Formula & Symmetry & Case & Method & Computed direct band gap [eV] & measured \\
\hline
zinc-blende ZnS & - & - & GW (G0W0@PBE) & 3.318 & band gap 3.8 eV (zincblende, direct) \\
tetragonal Ge₂InTaO₆ & P4/mmm & - & r²SCAN+rVV10 & 1.970 & - \\
AlTaO4 & Cmc21 & -1.5% uniaxial strain along [001] & PBEsol0 & 5.457 & - \\
orthorhombic Ba₂OCl₂ & Cmmm & using the Ba₂OBr₂ cell parameters & HSE06@PBE & 4.824 & - \\
trigonal Al₃As₂Sb & P3m1 & - & PBE0@PBE & 1.940 & - \\
trigonal Cd₄S₂SeTe & P3m1 & - & HSE & 0.792 & - \\
SiGe & Ama2 & - & HSE & 1.060 & - \\
rhombohedral Li₂AlBZrO₆ & R3m & - & GGA-PBE & 3.086 & - \\
tetragonal Ba₂SnTiO₆ & P4mm & sheared by +1.5% between the [001] and [100] axes & HSE03 & 4.350 & - \\
trigonal ScInS₃ & P3m1 & - & GW (G0W0@PBE) & 2.806 & - \\
ScSbSeTe2 & - & sheet, -1% uniaxial strain along a shortest lattice vector & HSE & 1.325 & - \\
hexagonal TiO₂ (titanium dioxide) & P6₂22 & - & AM05 & 3.413 & TiO2 (anatase, I41/amd): smallest direct gap 3.5 eV \\
orthorhombic WMo₃S₈ & Imm2 & - & optB86b-vdW & 1.498 & - \\
orthorhombic SnSi₂ & Imm2 & using the GeSi₂ cell parameters & r²SCAN & 0.570 & - \\
tetragonal InAlP₂ & P4̄m2 & ε_[110] = +0.5%, uniaxial & MS2 & 2.166 & Al0.5In0.5P (alloy, F-43m): smallest direct gap 2.69 eV (film, 5 K) \\
Al2PAs & P-4m2 & +1.2% biaxial strain in the (001) plane & HSE06@PBE & 2.073 & - \\
BiSbSe₃ & - & free-standing 2D crystal, isotropic in-plane strain of +2.4% & revPBE & 0.772 & - \\
rhombohedral In₄GaAl₂P₇ & R3m & - & LDA & 0.523 & - \\
monoclinic PbSnSSe & Pm & - & GW (G0W0@PBE) & 1.066 & - \\
trigonal Ga₅AlP₆ & P3m1 & ε_[11̄00] = +0.5%, uniaxial & HSE06@PBE & 2.092 & - \\
hexagonal Ge₃Si₃N₈ & P6̄ & -2% biaxial strain parallel to (0001) & GGA-PBEsol & 3.270 & - \\
trigonal CdZnSeTe & P3m1 & -4.5% uniaxial deformation along [11̄00], cell otherwise fixed & HSE06+D3(BJ) & 1.513 & - \\
tetragonal NaBrF & I4/mmm & - & B3LYP & 2.781 & - \\
orthorhombic LiCuBr₂ & Pmn2₁ & using the LiCuCl₂ cell parameters & HSEsol & 3.026 & - \\
monoclinic CdZnSSe & Cm & -3% biaxial strain parallel to (010) & GGA-PBE & 1.153 & Cd0.5Zn0.5S0.5Se0.5 (wurtzite, P63mc): band gap 2.45 eV (film, 300 K, optical transmission) \\
tetragonal BTO & P4mm & - & optB86b-vdW & 2.232 & smallest direct gap 3.13 eV (tetragonal, single crystal, 298 K, from k^2 extrapolation, optical absorption edge) \\
cubic ScAl₃N₄ & Pm3̄m & pressurized to 4 GPa & revPBE & 2.109 & - \\
zinc-blende aluminum phosphide & F4̄3m & - & HSE & 4.225 & smallest direct gap 3.6 eV (298 K, at zone centre) \\
anatase-type ZrO2 & I41/amd & - & r²SCAN+rVV10 & 4.685 & ZrO2 (monoclinic, P21/c): smallest direct gap 5.3 eV (electron energy loss spectroscopy) \\
rutile GeO2 & P42/mnm & +2% biaxial strain in the (100) plane & PBEsol+D3(BJ) & 1.343 & unstrained GeO2 (rutile, P42/mnm): band gap 4.68 eV (10 K, optical absorption) \\
orthorhombic Cs₄ClBr₃ & Cmmm & - & HSE06@PBE & 5.463 & - \\
trigonal MgZn₃O₄ & P3m1 & +0.5% biaxial strain parallel to (0001) & HSE06@PBE & 2.992 & Mg0.25Zn0.75O (alloy, wurtzite, P63mc): band gap 3.8 eV (film, 300 K, optical absorption) \\